| compound | space group | system | theory | remark | calculated band gap [eV] | measured |
|---|---|---|---|---|---|---|
| SbInF6 | R-3 | -2.25% biaxial strain in the (0001) plane | DFT-HSE06 | doubtful: it relaxed to a cell whose proportions differ from the given one's by over 8% | 4.26 | - |
| ZnHgS2 | P3m1 | at 2 GPa | SCAN | - | 0.78 | - |
| rhombohedral KNCO | R3m | - | DD-RSH-CAM | - | 9.02 | - |
| Pt2Si3 | P63/mmc | - | OFR2 | - | 0.00 | - |
| monoclinic SrP3 | C2/m | - | sX-LDA | - | 0.00 | - |
| Ni8As2P | C2/m | +1.6% biaxial strain in the (001) plane | HISS | - | 0.00 | - |
| rhombohedral CrCoF6 | R-3 | - | PBEsol+DMFT | - | 3.44 | - |
| hexagonal Sr2NiAu | P63/mmc | - | DFT-HSE06 | - | 0.00 | - |
| tetragonal HgGaTe2 | I4/mcm | - | DFT-HSE06 | - | 0.00 | - |
| WMn2B4 | Immm | +4.5% biaxial strain in the (010) plane | DFT-r2SCAN | - | 0.00 | - |
| orthorhombic Sr3LiPd3 | Cmcm | - | DFT-r2SCAN | - | 0.00 | - |
| orthorhombic BaSr3O8 | Pmm2 | +1.12% shear deformation between [001] and [100] | DFT-HSE06 | - | 4.16 | - |
| monoclinic CsIn5S8 | C2/m | - | DFT-HSE06 | - | 2.33 | - |
| trigonal MgCd3Zn2S6 | P3m1 | (11-20) biaxial strain, ε∥ = -3%, ε⊥ = 0 | DFT-HSE06 | - | 2.63 | - |
| trigonal Cd5ZnS2Te4 | P3m1 | - | SOGGA | - | 0.16 | - |
| orthorhombic Au6Pt5 | Immm | - | DFT-r2SCAN | - | 0.00 | - |
| orthorhombic Ag2HgGeSe4 | Pmn21 | biaxial ε∥ = -1%, (001) plane | WC | - | 0.00 | - |
| AuS2Cl | C2221 | -1% uniaxial strain along [100] | PBEsol+D3 | doubtful: the k-points may have missed a band edge, or a crossing of bands | 1.18 | - |
| ICl3 | P-1 | at 1 GPa | r2SCAN+rVV10 | - | 1.89 | - |
| orthorhombic Y4AsSb2Se | Cmmm | - | DFT-PBEsol | - | 0.00 | - |
| Mo2N | I41/amd | +2.4% uniaxial strain along [110] | SCAN | - | 0.00 | unstrained Mo2N (phase not stated): band gap = 0 eV (a metal, no gap) |
| trigonal Bi2S3 | P31c | (0001) biaxial strain, ε∥ = +1.6%, ε⊥ = 0 | MN12-SX | - | 1.79 | unstrained Bi2S3 (orthorhombic, Pnma): band gap = 1.25 eV |
| hexagonal HfN | P63/mmc | uniaxial strain ∥ [0001]: -1.5% | DFT-PBEsol | - | 0.00 | unstrained HfN (Fm-3m): band gap = 0 eV (a metal, no gap) |
| trigonal Nb2W4Mo3 | P-3m1 | - | DFT-r2SCAN | - | 0.00 | - |
| Ba2Sc2O5 | P4/mmm | at 6 GPa | DFT-PBEsol | doubtful: two programs disagree under PBEsol | 1.50 | - |
| monoclinic CuAs3O8 | C2/m | - | DFT-HSE06 | - | 0.75 | - |
| orthorhombic Pd2Rh2Cu | Cmcm | keeping the Ni2Pd2Cu lattice | r2SCAN+rVV10 | - | 0.00 | - |
| tetragonal CrFe2Co | I-4m2 | - | BEEF-vdW | doubtful | 0.00 | - |
| cubic Sr2ZrTaO6 | Fm-3m | -1.5% [110] uniaxial strain, lateral dimensions fixed | DFT (LDA) | - | 0.00 | - |
| tetragonal MnRu2As | P4/mmm | parallel spin configuration | DFT (LDA) | - | 0.00 | - |
| trigonal Ti3SeTe5 | P3m1 | +4.5% shear deformation between [1-100] and [11-20] | HSE06+D3(BJ) | - | 0.00 | - |
| orthorhombic Co6Zn2CdSi3 | Cmmm | - | DFT-HSE06 | - | 0.00 | - |